| Compound | Symmetry | System | Theory | Remark | Result | experiment |
|---|---|---|---|---|---|---|
| PbGe (lead germanide) | F-43m, No. 216 | substitutional Bi on the Pb site, 25% Bi doping | r2SCAN | - | average DOS within approximately ±0.4 eV of the Fermi level 0.250 states/eV per atom | - |
| SnPbS2 (tin lead sulfide) | - | (110)-oriented film, film thickness ~12 Å, {100}-oriented with respect to the parent cubic axes, Cd in place of the outermost Pb | rev-vdW-DF2 | doubtful | average DOS within approximately ±0.2 eV of the Fermi level 0.092 states/eV per atom | - |
| titanium(IV) oxide(B) | C2/m, No. 12 | (001)-oriented surface, thickness t = 6.3 Å | MACE-MPA-0 (machine-learned potential) | - | γ_surf 0.34 J m⁻² | TiO2 (rutile, P42/mnm): mean surface energy 2.2 J/m² (surface enthalpy) |
| ordered Ge0.625Si0.375 | P1, No. 1 | neutral Ge antisite on the Si site (site 2 of 3), Si-rich environment, 32 atoms per supercell | PBEsol | - | formation energy -0.04 eV | - |
| LaRhGe3 (lanthanum rhodium germanide) | Fmm2, No. 42 | neutral vacancy on the Ge sublattice (4-fold site), 25-atom supercell, +1.2% in-plane biaxial strain, (110)-oriented in the ordered crystal's frame, pure-element reservoirs | PET-OMAD-S (machine-learned potential) | - | formation energy 1.72 eV | - |
| silicon(IV) oxide (SiO2) | Cc, No. 9 | (010)-oriented surface, thickness t = 13.1 Å | rVV10 | doubtful: it includes the strain energy of another functional's geometry | γ_surf 1.81 J m⁻² | SiO2 (amorphous): mean surface energy 0.26 J/m² (296 K, total surface energy (enthalpy), heat of solution) |
| zabuyelite (dilithium carbonate) | C2/c, No. 15 | (001)-oriented surface, thickness t = 5.8 Å | HSE06@PBE | - | calculated E_g (direct) 6.807 eV | bulk Li2CO3 (C2/c): optical gap 7.5 eV (roughly, between 7.1 and 7.6 eV by the onset's assumed shape, at 295 K, by reflection electron energy loss spectroscopy) |
| HfNbO8TiZr | P2, No. 3 | - | PBE | - | ρ 5.519 g/cm^3; average nearest-neighbour interatomic distance 2.013 Å; lattice constant a 5.610 Å; length of lattice vector b 5.616 Å; c 5.852 Å; ∠(a, c) of the conventional cell 118.5 ° | - |
| lanthanum orthoniobate (LaNbO4) | I41/a, No. 88 | (001)-oriented surface, thickness t = 8.8 Å | r2SCAN | - | calculated band gap E_g 4.41 eV | bulk LaNbO4 (monoclinic fergusonite, C2/c): band gap 4.35 eV (powder, UV-vis diffuse reflectance) |
| GeSc2SeTe3 | Imm2, No. 44 | - | SevenNet-l3i5 (machine-learned potential) | - | ΔH_f -0.90 eV/atom | - |
| ordered In0.5Ga0.5S | P63mc, No. 186 | - | PBE+D3(BJ) | - | lowest Γ-point phonon frequency excluding acoustic modes (imaginary reported as negative) 21.72 cm-1 | - |
| nickel disilicide (NiSi2) | Fm-3m, No. 225 | (111)-oriented surface, thickness t = 6.2 Å | LDA | - | WF 4.73 eV | NiSi2 (Fm-3m): work function 5.03 eV |
| ordered Ge0.5Si0.5O2(010) slab | P21212, No. 18 | thickness t = 7.0 Å | PBEsol | - | electron affinity (EA) 4.50 eV | - |
| Ba2Te3 (barium telluride) | I41md, No. 109 | (110)-oriented surface, thickness t = 7.0 Å | optB88-vdW | doubtful: it includes the strain energy of another functional's geometry | γ_surf 0.50 J m⁻² | - |
| WMoSe2Te2 | Pmn21 | sheet, 1 layer | r2SCAN+rVV10 | doubtful: it includes the strain energy of another functional's geometry | ΔH_f -0.29 eV/atom | - |
| W2MoSi6 (tungsten molybdenum silicide) | C222, No. 21 | (001)-oriented surface, thickness t = 13.2 Å | PW91 | doubtful: it includes the strain energy of another functional's geometry | γ_surf 1.92 J m⁻² | - |